DFT results

Na3Li3TePo2 [Imm2, no. 44] (+2.25% uniaxial strain along [001]) was studied in r²SCAN, where its volume equals 29.8 A^3/atom. CuInSiSe4 [I-4] was studied in MACE-MPA-0 (machine-learned potential), where its volume equals 26.0 A^3/atom. In2ScAl2N5 [R3m, no. 160] was studied in GGA-PBEsol, where its volume equals 13.2 A^3/atom. Within r2SCAN+rVV10, hcp rhodium (at 12 GPa) is found to have a volume of 13.1 A^3/atom. Experiment gives Rh (Fm-3m) at ambient pressure a volume of 13.75 Å³/atom (diffraction). CsRbAg2BrCl3 [Cm, no. 8] was studied in PET-MAD-S 1.6 (machine-learned potential), where its volume equals 32.2 A^3/atom. Within PET-MAD-S 1.6 (machine-learned potential), NbTaMo4 [Cmmm] is found to have a volume of 16.4 A^3/atom. Within HSE, barium orthosilicate [Fddd, no. 70] is found to have a volume of 17.5 A^3/atom. Experiment gives Ba2SiO4 (Pnma) a volume of 15.84 Å³/atom (diffraction). Within SCAN+rVV10, WTiS2Se2 [R3m] is found to have a volume of 19.9 A^3/atom. MgBeGe2P4 [I-4, no. 82] was studied in PET-OMAD-S (machine-learned potential), where its volume equals 19.5 A^3/atom. Ba2Zn3 [C2/m] was studied in optPBE-vdW, where its volume equals 30.4 A^3/atom. Zn5S2SeTe2 [Cm, no. 8] (+1% biaxial strain in the (001) plane) was studied in r2SCAN+rVV10, where its volume equals 23.4 A^3/atom. beta-silicon carbide (+1.5% biaxial strain in the (110) plane) was studied in r²SCAN, where its volume equals 10.6 A^3/atom. When unstrained SiC (F-43m) is measured, the volume is 10.35 Å³/atom (diffraction). Within vdW-DF2, Al2NP [P3m1, no. 156] is found to have a volume of 15.9 A^3/atom. Cs2SnCl4IBr [I4mm, no. 107] was studied in GGA-PBEsol, where its volume equals 33.8 A^3/atom. ScPtCoIn [F-43m, no. 216] was studied in LDA, where its volume equals 15.5 A^3/atom. Within BEEF-vdW, Cu3Sn [P63/mmc, no. 194] (+3% biaxial strain in the (11-20) plane) is found to have a volume of 15.4 A^3/atom. Experimentally, unstrained Cu3Sn (Cmcm) has a volume of 14.27 Å³/atom (293 K, diffraction).